DFT results

| Formula | Space group | Case | Method | Remark | CBM depth below vacuum [eV] | measured |
|---|---|---|---|---|---|---|
| ordered InTe0.5Se0.5 | R3m | 2D form, 2-layer stack | PBE0@PBE | doubtful | 4.3 | - |
| BiSbTe3 | P2/m | 2D form, 1-layer-thick film | r2SCAN+D3(BJ) | - | 4.3 | - |
| GaAlN2 | P3m1 | (11-20) surface, 9.5 Å film | PBE0@PBE | - | 2.9 | - |
| TiSiO4 | Cmmm | (100) surface, 15.7 Å thick layer | r²SCAN | - | 6.5 | - |
| LaTaO4 | P2/c | (010) surface, 17.0 Å film | r2SCAN+D3(BJ)-ATM | - | 2.6 | - |
| ordered RbCl0.5I0.5 | P4/mmm | (110) surface, 5.8 Å thick layer | HSE06@PBE | - | 1.4 | - |
| MgGeN2 | P3m1 | (11-20) surface, 6.4 Å thick layer | GGA-PBEsol | - | 4.0 | - |
| Sn3S2Se4 | C2/m | 2D form, 1-layer-thick film | HSE06@PBE | - | 5.0 | - |
| MoS2 | - | neutral sulfur-on-molybdenum antisite in a sheet, biaxial strain ε∥ = -2.4%, cell size 36 atoms | GGA-PBE | - | 5.0 | - |
| LiBaTeF | P4/nmm | (100) surface, 4.5 Å thick layer | GGA-PBEsol | - | 2.6 | - |
| schiavinatoite (BNbO4) | - | (110) surface, 6.7 Å thick layer | GGA-PBEsol | - | 5.1 | - |
| ZnBaOS | Cmcm | (100) surface, 9.8 Å thick layer | HSEsol | - | 2.1 | - |
| ZrSe3 | P21/m | sheet, 1 layer | rev-vdW-DF2 | - | 5.1 | - |
| α-Ga2O3 | - | (0001) surface, 6.7 Å thick layer | PBE+D3 | - | 4.1 | Ga2O3 (C2/m): electron affinity = 4 eV |
| alpha-GaN | - | (10-10) surface, 8.4 Å thick layer | HSE06@PBE | - | 3.9 | electron affinity = 4.06 eV ((10-10) face, scanning tunnelling spectroscopy in vacuum) |
| InSb-I | - | (110) surface, 13.8 Å thick layer | vdW-DF-C09 | - | 4.0 | electron affinity = 4.59 eV (single crystal, (110) face, photoelectric threshold minus gap) |